Computed values

According to rev-vdW-DF2, alpha-MnS in Fm-3m (+1.2% biaxial strain in the (001) plane) (remark: not the ground state) has a net magnetization of 2.16 Bohr magnetons per atom.
According to GGA-PBE, L12 PdAu3 in Pm-3m has a calculated bandgap energy of 0.00 eV.
At the GGA-PBE level, scandium gallium nitride (Sc2GaN3) in C2/m (-1% uniaxial strain along [100]) shows a maximum distance from Ga to its first-shell neighbors of 2.299 angstrom and a mean transverse strain ε_trans of 0.247 %.
At the GGA-PBE level, InI (indium(I) iodide) in Fm-3m shows a mean atomic volume of 43.3 A^3/atom. In experiments on InI (Cmcm), the volume is 37.20 Å³/atom (diffraction).